DFT results

According to HSE06, Hf3VCo4 (P4/mmm) (+1% biaxial strain in the (001) plane) has a calculated band gap of 0.0 eV. According to r2SCAN, Ni3In4Sn (P4mm) (+2.25% uniaxial strain along [110]) (remark: doubtful) has a density of states within about 0.2 eV of the Fermi level of 0.468 states/eV per atom. At the r2SCAN level, CaNiO2 (P4/mmm) shows a hole mass (harmonic mean over directions) of 1.628 m_e and a largest spin moment on one atom of 1.616 μB. According to optPBE-vdW, MgFeCl6 (R-3) has a net magnetic moment of 0.5 μB/atom. According to LDA, YAgAl (Pnma) (remark: doubtful: it includes the strain energy of another functional's geometry) has an energy relative to the Imm2 structure of 7.82 meV/atom. According to AM05, NaFe2Sb2 (I4/mmm) has a density of states within about 0.2 eV of the Fermi level of 0.493 states/eV per atom, a spin polarisation near the Fermi level of 8.21 % and a largest spin moment on one atom of 2.101 μB. According to rSCAN, Cs3TaO4 (I-42m) has a volume of 28 Å³/atom. According to PBEsol, Zr2Ti5C3N4 (R3m) (+1.2% biaxial strain in the (0001) plane) has a density of states within about 0.4 eV of the Fermi level of 0.317 states/eV per atom, an energy relative to the unstrained cell of 4.746 meV/atom and a mean in-plane stress, positive in tension of 6.183 GPa. At the r2SCAN level, Mn5Fe6Si (Immm) shows a formation energy of 0.1 eV/atom. According to r2SCAN, LiZrRhGe (F-43m) has a lowest optical phonon at the zone centre (negative if imaginary) of 173.2 cm⁻¹. At the LDA level, KLiCdS2 (C2/m) shows a hole mass (harmonic mean over directions) of 0.739 m_e. According to HSE06, K3BSb2 (C2/c) has a volume of 38 Å³/atom. According to r2SCAN, Mg4MnCd3S4Te4 (Cm) (+1.5% strain applied along the [010] axis) has a hole mass (harmonic mean over directions) of 0.491 m_e, a largest spin moment on one atom of 4.419 μB, an energy relative to the unstrained cell of 0.847 meV/atom and a uniaxial stress, positive in tension of 0.639 GPa. As measured, NiTiO3 (R-3) at ambient pressure has a volume of 10.08 Å³/atom (diffraction). At the r2SCAN level, ilmenite nickel titanium oxide (at 12 GPa) shows a volume of 10 Å³/atom. Measurements on TaFe2 (P63/mmc) find a band gap of 0 eV (metallic, no gap). At the WC level, TaFe2 (Fd-3m) shows a calculated band gap of 0.0 eV. At the r2SCAN level, CrSn2O6 (P4_2/mnm) (uniaxial ε_[110] = -2.4%, ε⊥ = 0) shows a mean distance to the nearest neighbour of 1.934 Å, a shortest distance from O to its first shell of neighbours of 1.867 Å and a longest distance from O to its first shell of neighbours of 2.091 Å. At the r2SCAN level, TaW2Re4 (I4mm) shows a calculated band gap of 0.0 eV. According to mBJ, Zn2WO4 (C2/c) has a calculated smallest direct gap of 1.350 eV. According to LDA, BeCdZnSe3 (Imm2) (-1.2% uniaxial strain along [010]) has a volume of 21 Å³/atom. At the SCAN level, ZrCr6Ge6 (P6/mmm) shows a calculated band gap of 0.0 eV. According to N12-SX, C10H2Cl2O2S2 (P21/c) (at 6 GPa) has a calculated smallest direct gap of 0.926 eV. According to HSE06, ordered MgAs0.5P3.5 (P1) (-2% strain applied along the [001] axis) has a calculated band gap of 1.0 eV. According to r2SCAN, Sn4ZnSe2Te3 (R3m) (keeping the Sn4CdSe2Te3 lattice) has a calculated smallest direct gap of 0.552 eV. At the r²SCAN+D3(BJ) level, C6NH6Br3 (P2_1/m) (-1% (001) biaxial strain) (remark: doubtful) shows a mean electron effective mass of 2.58 m_e. According to PBEsol, Ni5Ag3In4 (P3m1) has a formation energy of 0.0 eV/atom. According to HSE06, Pb3Nb2SnO9 (P-3m1) has a formation energy of -1.7 eV/atom. At the HSE06 level, Ag2ScAlSTe3 (P1) shows a volume of 30 Å³/atom. When unstrained BaSbO3 (breathing-distorted cubic perovskite, Fm-3m) is measured, the smallest direct gap is 2.54 eV (powder, 300 K, diffuse reflectance spectroscopy). At the HSE06 level, BaSbO3 (C2/m) (keeping the BaBiO3 lattice) shows a calculated band gap of 1.5 eV. According to SevenNet-0 (machine-learned potential), BaScO6I (P312) has a volume of 16 Å³/atom. According to optB86b-vdW, ordered TiSe1.25S0.75 (Pm) has a density of states within about 0.4 eV of the Fermi level of 0.319 states/eV per atom. At the HSE06 level, AlB2 (aluminum diboride) (P6/mmm) (uniaxial ε_[11-20] = +3%, ε⊥ = 0) shows a calculated band gap of 0.0 eV. According to PBEsol, Rb2NaZnF6 (I4/mmm) (on the lattice of K2NaZnF6) has a bulk modulus of 56 GPa.